{"compound": "α-cristobalite-like CO2", "space_group": "P4_12_12, No. 92", "method": "DFT (PBE)", "volume [Å3/atom]": 7.8, "experiment": "CO2 (Pa-3): volume 14.82 Å³/atom (150 K, diffraction)"}
{"compound": "rhombohedral AgAuSSe(11-20) slab", "space_group": "R3m, No. 160", "system": "t_film = 8.0 Å", "method": "PET-OMat-S (machine-learned potential)", "surface energy σ [J/m^2]": 0.13}
{"compound": "TaNbO5", "space_group": "P2/m", "system": "neutral O vacancy (site 6 of 6), 28-atom cell, from the pure elements", "method": "DFT (PBEsol)", "remark": "doubtful", "defect formation energy [eV]": 5.82}
{"compound": "trigonal BAlAsSb(11-20) slab", "space_group": "P3m1, No. 156", "system": "t_film = 7.5 Å", "method": "DFT (PBEsol)", "CBM depth below vacuum [eV]": 4.32}